Calculated properties

Within DFT-PBEsol, CaCl₂ (Fm3̄m, #225) is found to have a formation energy per atom of -2.42 eV/atom. In experiments on CaCl2 (Pnnm), the formation enthalpy is -795.4 kJ/mol (298 K).

Within SG4, ZnTiN₂ (I4̄2d, #122) (+4.5% (001) biaxial strain, out-of-plane dimension fixed) is found to have a strain-induced change in total energy of 47.41 meV atom⁻¹ and a mean in-plane normal stress in the tension-positive convention of 13.19 GPa.

Within PET-OMat-S (machine-learned potential), ferroelectric LiNbO₃ (R3c, #161) (under uniaxial strain of +1.2% in the [0001] direction) is found to have a volume per atom of 11.1 Å^3/atom. Experimentally, unstrained LiNbO3 (R3c) has a volume of 10.63 Å³/atom (293 K, diffraction).

Within DFT-r2SCAN, KGeSb (P3m1, #156) is found to have a computed smallest direct gap of 0.365 eV.

Sn5Ge2Si3 (Imm2) was studied in HISS (remark: doubtful), where its computed band-gap energy equals 0.23 eV.

Within DFT-HSE06, TiCoAl5 (P4/mmm) (remark: without LO-TO splitting) is found to have an ω_max(Γ) of 385 cm⁻¹.

Within DFT (LDA), NaLi₃Sr₂S₄ (Cm, #8) is found to have a computed band-gap energy of 3.16 eV.

Within DFT-PBEsol, ordered PbS₀.₇₅Se₀.₂₅ (C2/m, #12) is found to have an a of 13.96 Å, a b-axis length of 4.209 Å, a length of lattice vector c of 7.289 Å, a mass per unit volume of 7.905 g cm⁻³, a mean distance to the closest neighbouring atom of 2.964 Å and a conventional unit-cell parameter β of 100.0 deg.

TaRh₂Al (P4/mmm, #123) (fixed WRh₂Al cell) was studied in PET-MAD-S 1.6 (machine-learned potential), where its lowest q = 0 optical phonon frequency ν_opt (minus sign if imaginary) equals 115.5 cm⁻¹.

Sr3Se2Te (P-3m1) was studied in DFT-PBEsol, where its lowest q = 0 optical phonon frequency ν_opt (minus sign if imaginary) equals 71.43 cm⁻¹, its relative permittivity εr (electronic contribution, averaged over directions) equals 5.758, its orientation-averaged phonon thermal conductivity at room temperature equals 6.795 W/(m·K), its lattice thermal conductivity perpendicular to the c axis at room temperature equals 6.631 W/(m·K), its lattice contribution to the c-axis thermal conductivity at room temperature equals 7.120 W/(m·K) and its average κL at room temperature (isotopically pure) equals 7.029 W/(m·K).

YScIn (P4/nmm, #129) was studied in r2SCAN+SOC, where its formation energy per atom equals -0.48 eV/atom.

Within r2SCAN+D3(BJ), ordered Hf₀.₂₅Zr₀.₇₅C (Cmmm, #65) is found to have a D(E) averaged from about 0.2 eV below to about 0.2 eV above EF of 0.127 states/eV per atom.

Within vdW-DF-cx, ScNaSSe (R3m, #160) is found to have a computed smallest direct gap of 2.130 eV.

BaMgIn₂ (Fm3̄m, #225) was studied in r2SCANh, where its volume per atom equals 30.1 Å^3/atom.

Within DFT-PBEsol, AuAsS (Pnma, #62) is found to have a lowest q = 0 optical phonon frequency ν_opt (minus sign if imaginary) of 17.00 cm⁻¹.

Within r2SCAN+rVV10, ordered In₀.₅Ga₀.₅As (Cm, #8) ((001)-plane biaxial strain: +1.5%) is found to have a volume per atom of 25.7 Å^3/atom.

HgCd₂Sn₂Te₅ (Imm2, #44) was studied in PET-OMAD-S (machine-learned potential), where its formation energy per atom equals -0.24 eV/atom.

Within r2SCAN-L, AlP (P4₂/mnm, #136) is found to have a computed band-gap energy of 2.04 eV. In experiments on AlP (F-43m), the band gap is 2.45 eV (300 K, indirect absorption edge).

InHI (Immm) was studied in DFT-r2SCAN (remark: doubtful: it relaxed to a cell whose proportions differ from the given one's by over 8%), where its lowest q = 0 optical phonon frequency ν_opt (minus sign if imaginary) equals 26.25 cm⁻¹, its relative permittivity εr (electronic contribution, averaged over directions) equals 4.931 and its n∞ (orientational average) equals 2.221.

TiV₄W (F4̄3m, #216) ((001)-plane biaxial strain: +1%) was studied in DFT-PBEsol, where its D(E) averaged from about 0.2 eV below to about 0.2 eV above EF equals 1.511 states/eV per atom, its strain-induced change in total energy equals 2.015 meV atom⁻¹ and its mean in-plane normal stress in the tension-positive convention equals 2.297 GPa.

CrSnO₂ (P6₃/mmc, #194) (+1.5% (112̄0) biaxial strain, out-of-plane dimension fixed) was studied in PET-OMat-S (machine-learned potential), where its strain-induced change in total energy equals 6.284 meV atom⁻¹ and its mean in-plane normal stress in the tension-positive convention equals 4.492 GPa.

Ti₃Ga (Pm3̄n, #223) was studied in MS-B86bl, where its volume per atom equals 16.4 Å^3/atom. In the lab, Ti3Ga (P63/mmc) shows a volume of 16.54 Å³/atom (diffraction).

HgGa₄P₄Te (R3m, #160) ((0001)-plane biaxial strain: -3.6%) was studied in DFT-HSE06, where its strain-induced change in total energy equals 31.92 meV atom⁻¹ and its mean in-plane normal stress in the tension-positive convention equals -6.504 GPa.

Within DFT-r2SCAN, PtRh₃ (P4/mmm, #123) is found to have a formation energy per atom of -0.02 eV/atom.

Ba2RuZnO6 (Fm-3m) (-1% uniaxial strain along [111]) was studied in PBEsol+DMFT (remark: not the ground state), where its largest persistent d-electron local moment in the paramagnet equals 1.418 Bohr magnetons, its largest instantaneous d-electron local moment equals 2.094 Bohr magnetons and its ratio of the quasiparticle effective mass to the band mass equals 2.168.

Within PET-OMAD-S (machine-learned potential), In₃AlAs₂Sb₂ (P3m1, #156) (uniaxial [0001] strain of +2%, laterally clamped) is found to have a strain-induced change in total energy of 3.436 meV atom⁻¹ and an applied uniaxial stress (σ > 0 for tension) of 1.827 GPa.

ordered In₀.₂₅Al₀.₇₅Sb (Pmm2, #25) was studied in WC, where its computed smallest direct gap equals 0.863 eV.

In3GaAl2P6 (P-4m2) was studied in PET-OMAD-S+D3(BJ) (machine-learned potential), where its bulk modulus equals 78 GPa.

Within r2SCAN+D3(BJ)-ATM, K₃InNb₂O₈ (P3̄m1, #164) (remark: doubtful) is found to have a ne − no of 0.040.

HfSnSSe₃ (Cm, #8) was studied in PET-OMat-S+D3(BJ) (machine-learned potential), where its formation energy per atom equals -0.94 eV/atom.

Within DFT-PBEsol, ordered ScTe₀.₅S₀.₅ (R3m, #160) ((112̄0)-plane biaxial strain: +1%) is found to have a lowest q = 0 optical phonon frequency ν_opt (minus sign if imaginary) of 140.9 cm⁻¹.

Within DFT-HSE06, TaAgCo₂ (P4/mmm, #123) (remark: doubtful: it includes the strain energy of another functional's geometry) is found to have a formation energy per atom of 0.38 eV/atom.